Crystal  Symmetry  Case  observed  Method  Remark  Maximum zone-center phonon frequency (no LO-TO splitting) [cm^-1]
trigonal HfTi2SiC4  #156  -  -  DFT (PBEsol)  without LO-TO splitting  805
tetragonal MgHfPd  #129  -  -  DFT (PBEsol)  without LO-TO splitting  285
tetragonal Sn8CSi  #82  -  -  DFT (r2SCAN)  without LO-TO splitting  519
HgMoN2  P63mc  -  -  DFT (r2SCAN)  without LO-TO splitting  707
monoclinic Ba2TcH7  #8  under +4.5% shear between [001] and [010]  -  hybrid DFT (HSE06)  doubtful: the cell may not be fully relaxed; without LO-TO splitting  1954
monoclinic K2ThCu2S4  #12  P = 6 GPa  -  N12  without LO-TO splitting  337
beta-PbO2  P42/mnm  +0.5% biaxial strain in the (110) plane  unstrained PbO2 (P42/mnm): highest zone-centre phonon 653 cm⁻¹ (Raman)  SG4  without LO-TO splitting  605
rhombohedral SrAg  #166  -  -  DFT (r2SCAN)  without LO-TO splitting  158
C40 VSi2  #181  -  -  DFT (r2SCAN)  without LO-TO splitting  429
LiBaAs  P63/mmc  -  -  DFT (PBEsol)  without LO-TO splitting  343
orthorhombic MgZr3N  #47  under biaxial strain of -3.6% in the (100) plane  -  hybrid DFT (HSE06)  without LO-TO splitting  683
post-perovskite MgGeO3  Cmcm  +1.5% uniaxial strain along [010]  unstrained MgGeO3 (R-3): highest zone-centre phonon 722 cm⁻¹ (powder, Raman and infrared spectroscopy)  DFT (r2SCAN)  without LO-TO splitting  753
rhombohedral SrCaSbI  #160  -  -  PET-OMAD-S (machine-learned potential)  without LO-TO splitting  173
tetragonal TiIrRhIn  #119  under biaxial strain of -0.5% in the (001) plane  -  DFT (PBEsol)  without LO-TO splitting  246
B19 MoPt  -  ε = +1% along [001], all other strain components zero  -  DFT (r2SCAN)  without LO-TO splitting  215
tetragonal Co2NbSi2  #139  under biaxial strain of +0.8% in the (100) plane  -  hybrid DFT (HSE06)  without LO-TO splitting  548